Simulation summary

At the PBEsol+DMFT at 600 K with a fixed double counting, paramagnetic level, Nb10V14GaSn7H2 (space group Cmmm, no. 65) (double counting: fixed, bands: pbesol, kelvin: 600) shows a paramagnet's gap by DMFT of 0.0 eV, a mass enhancement by DMFT of 1.50, an electronic heat capacity coefficient γ by DMFT, per formula unit of 178.7 mJ/(mol K²), a paramagnet's largest lasting local moment along one axis by DMFT of 0.76 μB and a largest instantaneous local moment along one axis by DMFT of 2.10 μB.

At the r2SCAN meta-GGA level, Be3Zn3P4 (space group Pm, no. 6) shows a shear modulus of 49 GPa and a Young's modulus of 122 GPa.

According to r2SCAN meta-GGA, the (110) surface of NaBaMnRuO6 (space group F-43m) has a surface energy of 0.9 J/m².

According to r2SCAN meta-GGA, MgInSi (space group P-1) has a volume of 22 Å³ per atom.

At the r²SCAN+rVV10 level, LaY2P3 (space group C2/m, no. 12) shows a formation energy of -1.8 eV per atom.

At the r2SCAN meta-GGA level, Zr2SiO6 (space group P2/c, no. 13) shows a formation energy of -3.5 eV per atom.

At the r2SCAN meta-GGA level, NaMoRe2O6 (space group P-1) shows a formation energy of -1.8 eV per atom.

According to r2SCAN meta-GGA, CaSi2B2O8 (space group P-1, no. 2) has a magnetic moment of 0.0 μB per atom.

At the r2SCAN meta-GGA level, Mn2IrAl (space group F-43m, no. 216) shows a computed band gap of 0.0 eV.

According to GW (G0W0 from r²SCAN), CuGe12Si16P3 (space group P1, no. 1) has a computed band gap of 0.6 eV.

Experiment gives MnCoSi (Pnma) a volume of 12.27 Å³/atom (diffraction). At the r2SCAN meta-GGA level, MnCoSi (space group P-62m, no. 189) shows a volume of 12 Å³ per atom.

Measurements on Li2C2 (Immm) find a volume of 11.99 Å³/atom (diffraction). At the r2SCAN meta-GGA level, Li2C2 (space group Immm, no. 71) shows a volume of 12 Å³ per atom.

According to r2SCAN meta-GGA, MnCr2VTe6(2-1-12) surface (space group P-31m, no. 162) has a surface energy of 0.4 J/m².

According to r²SCAN+rVV10, Zn2MnWS6 (space group P1, no. 1) has a density of 5.00 g/cm³, an energy above competing phases of 67 meV/atom, a cohesive energy of 4.21 eV/atom and a states at Fermi level of 0.08 per eV per atom.

According to r²SCAN+rVV10, NbNF2 (space group Pbca, no. 61) has a formation energy of -2.4 eV per atom.

At the r2SCAN meta-GGA level, Li5N (space group C2/m, no. 12) shows a computed band gap of 0.0 eV.

According to r2SCAN meta-GGA, ZnPd2SiO5 (space group I-42d) has a volume of 12 Å³ per atom.

According to r2SCAN meta-GGA, TaRe2C2(01-15) surface (space group R-3m, no. 166) has a work function of 4.4 eV.

According to r2SCAN meta-GGA, CaAg4MgO4 (space group P-1) has a volume of 13 Å³ per atom.

At the r²SCAN+U+rVV10 level, FeTiSnO6 (space group P2_1/c, no. 14) shows a largest atomic moment of 3.88 μB, a magnetisation of 0.06 T and a lead of parallel spins over the best other order of -214 meV per magnetic atom.

At the revTPSS level, Ta2Ru3 (space group Pnma, no. 62) shows a formation energy of -0.4 eV per atom.

According to r2SCAN meta-GGA, Ba2MoSnAs4 (space group P1, no. 1) has a density of 5.84 g/cm³, an energy above competing phases of 129 meV/atom, a cohesive energy of 3.76 eV/atom and a states at Fermi level of 0.42 per eV per atom.

At the HSE06 fit to orders, Monte Carlo level, FeTiO3F (space group Cc) (transition: Néel) shows a Néel temperature by the fit to orders in HSE06 of 247 K.

According to r²SCAN+rVV10, YBi2SbTe6 (space group C2/m) has a density of 6.71 g/cm³, an energy above competing phases of 13 meV/atom and a cohesive energy of 3.30 eV/atom.